- Ta2Se8ICl [No. 1]: rev-vdW-DF2 (remark: doubtful: the gap is so narrow that the bands may be crossed or inverted) computed smallest direct gap 0.168 eV
- CuCN2 [P63/mmc]: PBEsol volume 9.9 Å³/atom; vs measured: CuCN2 (Cmcm): volume 10.86 Å³/atom (diffraction)
- Ta2Ti2WRu3 [No. 99]: HSE06 energy of formation -0.61 eV/atom
- vacancy-ordered double perovskite rubidium hexachloroplatinate(IV): DD-RSH-CAM computed band gap 4.96 eV